Calculated properties

With GFN1-xTB (tight binding), we obtain for InN in F-43m (+3% uniaxial strain along [110]) (remark: without LO-TO splitting) a highest optical phonon frequency at Γ of 422 cm-1. In experiments on InN (F-43m), the highest zone-centre phonon is 457 cm⁻¹ (film, Raman scattering).

With rigid-ion Morse (force field), we obtain for BaCaTi2O6 in Imm2, no. 44 (remark: doubtful; without LO-TO splitting) a highest optical phonon frequency at Γ of 847 cm-1.

With DFT (LDA), we obtain for B2 AlRu (under uniaxial strain of -3% in the [111] direction, other dimensions fixed) (remark: without LO-TO splitting) a highest optical phonon frequency at Γ of 371 cm-1.

Calculations on L12 MgAg3 ((001) plane strained biaxially by +1.5%) with EAM (force field) (remark: without LO-TO splitting) yield a highest optical phonon frequency at Γ of 277 cm-1.

With DFT (LDA), we obtain for MgCdTe2 in P4/mmm (-1% uniaxial strain along [001]) (remark: without LO-TO splitting) a highest optical phonon frequency at Γ of 180 cm-1.

Calculations on Al6P5As in P3m1, no. 156 with GFN1-xTB (tight binding) (remark: without LO-TO splitting) yield a highest optical phonon frequency at Γ of 428 cm-1.

Calculations on L12 LiAl3 (+4.5% shear deformation between [001] and [110]) with r2SCAN+D3(BJ)-ATM (remark: without LO-TO splitting) yield a highest optical phonon frequency at Γ of 415 cm-1.

With Stillinger-Weber (force field), we obtain for Cd2HgTe3 in I-4m2, no. 119 (remark: without LO-TO splitting) a highest optical phonon frequency at Γ of 199 cm-1.

With DFT (LDA), we obtain for Ti3AlN in Pm-3m, no. 221 (at a pressure of 3 GPa) (remark: without LO-TO splitting) a highest optical phonon frequency at Γ of 691 cm-1.

Calculations on WTiO4 in I-4m2, no. 119 ((001) plane strained biaxially by +2%, remaining dimensions unchanged) with PET-MAD-S 1.6 (machine-learned potential) (remark: without LO-TO splitting) yield a highest optical phonon frequency at Γ of 574 cm-1.

With PET-OMat-S (machine-learned potential), we obtain for Pb2TiVO6 in P4/mmm (remark: without LO-TO splitting) a highest optical phonon frequency at Γ of 563 cm-1.

With DFT (LDA), we obtain for beta-RuTa (remark: without LO-TO splitting) a highest optical phonon frequency at Γ of 142 cm-1.